Compound	Symmetry	System	measured	Theory	Remark	Result
hexagonal W2TaReS8	P-6m2	+1% uniaxial strain parallel to [11-20]	-	r2SCAN+D3(BJ)	-	density of states within about 0.4 eV of the Fermi level 0.311 states/eV per atom; spin polarisation near the Fermi level 20.48 %; largest spin moment on one atom 0.465 μB; energy relative to the unstrained cell 0.922 meV/atom; uniaxial stress, positive in tension 1.655 GPa
tetragonal GeHf3O8	P-4m2	-	-	GGA-PBE	-	computed smallest direct gap 4.596 eV
RhCoCuNi	Cm	-	-	SevenNet-0 (machine-learned potential)	-	shear modulus (Hill average) 60.10 GPa; Young's modulus (Hill average) 164.2 GPa; highest zone-centre vibration of the computed cell 258.8 cm⁻¹; energy relative to the Pmm2 order with 50% unlike pairs 3.618 meV/atom
hexagonal NaO	P-62m	(11-20)-plane biaxial strain: -1.6%	unstrained NaO (P-62m): highest zone-centre phonon = 793 cm⁻¹ (powder, Raman spectroscopy)	GGA-PBE	without LO-TO splitting	highest zone-center phonon 840 cm⁻¹